Simulation summary

At the LAK level, NaCl-type ytterbium monoselenide shows a cell volume per atom of 25.8 A^3/atom. Experiment gives it a volume of 26.09 Å³/atom (diffraction).
At the BLYP level, cubic double perovskite barium magnesium tungstate shows a cell volume per atom of 14.1 A^3/atom. Experiment gives it a volume of 13.32 Å³/atom (diffraction).
At the r²SCAN level, beta-ruthenium tetraphosphide shows a cell volume per atom of 15.7 A^3/atom. Experiment gives RuP4 (P-1) a volume of 15.44 Å³/atom (diffraction).
At the revPBE level, CsBi4Te6 [C2/m] (remark: it relaxed far from the starting structure) shows a heat of formation of -0.38 eV/atom.
According to PBE+D3, CsCl-type cesium auride [Pm-3m] has a heat of formation of -0.22 eV/atom.
At the GGA-PBEsol level, α-gallium nitride (remark: of the electrons alone, at long wavelengths) shows a RI of 2.43 and a refractive index anisotropy (Δn) of 0.0378. When it is measured, the refractive index is 2.3 (wurtzite, 300 K).
At the optB88-vdW level, B6O (boron suboxide) [R-3m] shows a length of lattice vector a of 5.390 Å and a unit cell dimension c of 12.300 Å. Experimentally, it has a = 5.367, c = 12.325 Å.
According to r²SCAN, α-alane (aluminum hydride) has a cell volume per atom of 8.3 A^3/atom. As measured, AlH3 (Pnnm) has a volume of 9.52 Å³/atom (293 K, diffraction).
At the revPBE level, FeRh2Sn [I4/mmm] shows a cell volume per atom of 15.5 A^3/atom.
According to PBE0, T′-Nd2CuO4 [I4/mmm] (remark: of the electrons alone, at long wavelengths) has a RI of 2.16 and a refractive index anisotropy (Δn) of 0.262.
At the optB86b-vdW level, Cu2O(SO4) [C2/m] shows a cell volume per atom of 12.0 A^3/atom. In experiments on it, the volume is 11.94 Å³/atom (diffraction).
According to HSE, GaBr3 [P21/c] has a length of lattice vector a of 9.473 Å, a b lattice parameter of 6.331 Å, a unit cell dimension c of 11.953 Å and an angle β between lattice vectors a and c of 108.39 degrees.
At the LAK level, α-Sn [Fd-3m] (remark: the same as without the splitting, since it has no polar mode) shows a highest Γ phonon frequency (with NAC) of 176 cm^-1. In the lab, it shows a zone-centre LO phonon of 6 THz (α (diamond type)).
According to SCAN, Cr5Ge3 [I4/mcm] has a heat of formation of -0.01 eV/atom.
According to revPBE, CsLu7S11 [Cmce] has a heat of formation of -1.95 eV/atom.
At the r²SCANh level, C49 zirconium disilicide (remark: perhaps far from converged in the k-mesh) shows an elastic constant C33 of 312 GPa, an elastic constant C44 of 114 GPa and an elastic constant C66 of 119 GPa.